First-principles data

compound  space group  case  method  remark  result  experiment
GaAl2BN4  Fmm2, No. 42  -  PET-MAD-S 1.6 (machine-learned potential)  -  E_form -1.12 eV/atom  -
BaO2  I4/mmm, No. 139  lattice parameters set to SrO2 values  r2SCAN+rVV10  -  incompressibility 170 GPa  unstrained BaO2 (I4/mmm): bulk modulus 105 GPa
Mo2AuGa  P4/mmm, No. 123  -  vdW-DF-cx  doubtful: it includes the strain energy of another functional's geometry  E_form 0.16 eV/atom  -
Mg4InNbO8  I-4, No. 82  -  SevenNet-l3i5 (machine-learned potential)  -  incompressibility 81 GPa  -
Ca3ReH7  P63/mmc, No. 194  -  PBEsol  -  cell volume per atom 12.6 Å^3/atom  -
CdIn2SnO6  P-6m2, No. 187  -  PBE  -  cell volume per atom 14.4 Å^3/atom  -
ordered SnS1.25Te0.75  Cm, No. 8  (100) plane strained biaxially by +1.5%  PBE+D3(BJ)  -  density of electronic states g(E) within roughly 0.4 eV on either side of the Fermi level 0.218 states/eV per atom; E_strained − E_unstrained 3.640 meV atom⁻¹; average in-plane stress (tensile positive) 1.505 GPa  -
Pd5AuSn2  Amm2, No. 38  -  optB88-vdW  -  cell volume per atom 17.1 Å^3/atom  -
Hf2Zr3CN4  R-3m, No. 166  +1% biaxial strain parallel to (0001), zero out-of-plane strain  PBEsol  -  density of electronic states g(E) within roughly 0.2 eV on either side of the Fermi level 0.321 states/eV per atom; E_strained − E_unstrained 4.302 meV atom⁻¹; average in-plane stress (tensile positive) 6.035 GPa  -
Ti2MoN3  Immm, No. 71  -  r2SCAN  -  density of electronic states g(E) within roughly 0.2 eV on either side of the Fermi level 0.423 states/eV per atom  -
PtMnO2  P4/mmm, No. 123  lattice parameters set to PdMnO2 values  PBE  -  net spin moment 0.00 Bohr magnetons per atom  -
TaVSe5  Pm, No. 6  -  PBEsol  -  mass per unit volume 5.377 g/cm³; ⟨d_NN⟩ 2.383 Å; unit-cell edge length a 6.550 Å; b lattice parameter 3.878 Å; c-axis length 7.622 Å; β (conventional cell) 90.39 °  -
TiWCo6  P4/mmm, No. 123  -  PET-OMat-S (machine-learned potential)  -  C44 173.0 GPa; ν_VRH 0.254; speed of sound (longitudinal, polycrystalline) 5.951 km/s; transverse acoustic velocity v_T in polycrystalline form 3.417 km/s; Debye temperature derived from elastic moduli 500.9 K  -
TiTaNbN3  Imm2, No. 44  [010] axis strained uniaxially by +1%  r2SCAN  -  unit-cell edge length a 3.055 Å; b lattice parameter 4.388 Å; c-axis length 9.315 Å; mass per unit volume 9.673 g/cm³; ⟨d_NN⟩ 2.141 Å; shortest Ti–X distance (X in the first shell) 2.078 Å  -
HfZr2NbO8  P-4m2, No. 115  -  PBE  doubtful  density of electronic states g(E) within roughly 0.4 eV on either side of the Fermi level 0.253 states/eV per atom  -
Nd2PdO4  I4/mmm  -  SevenNet-0 (machine-learned potential)  -  G_VRH 40.83 GPa; aggregate Young's modulus Y (VRH) 111.1 GPa; C11 258.5 GPa; C12 168.8 GPa; C13 65.41 GPa; C33 159.8 GPa  -
W3SnSSe7  P3m1  -  GFN1-xTB (tight binding)  doubtful: it relaxed to a cell whose proportions differ from the given one's by over 8%  density of electronic states g(E) within roughly 0.4 eV on either side of the Fermi level 0.148 states/eV per atom  -
cubic PbHfO3  Pm-3m, No. 221  relaxed from Pm-3m  PBE  -  E_form -2.47 eV/atom  -
fluorite-type GeO2  -  -  PBEsol  -  density of electronic states g(E) within roughly 0.2 eV on either side of the Fermi level 0.106 states/eV per atom; relative total energy (Fd-3m phase taken as zero) 443.1 meV atom⁻¹  -
Mn5NiP4  Cmc21, No. 36  -  PBE  -  cell volume per atom 11.8 Å^3/atom  -
AuMnV2O7  C2  -  PET-OMat-S (machine-learned potential)  -  incompressibility 66 GPa  -
ordered W0.75Mo0.25Ge0.75Si1.25  Cm, No. 8  -  CHGNet 0.3.0 (machine-learned potential)  -  cell volume per atom 14.5 Å^3/atom  -
WSiC2  P3m1, No. 156  [11-20] axis strained uniaxially by -0.5%  PET-OMat-S (machine-learned potential)  -  cell volume per atom 11.6 Å^3/atom  -
CuAl2-type FeSn2  -  AFM, alternating (100) planes  PBEsol  -  cell volume per atom 18.2 Å^3/atom  FeSn2 (I4/mcm): volume 18.92 Å³/atom (295 K, diffraction)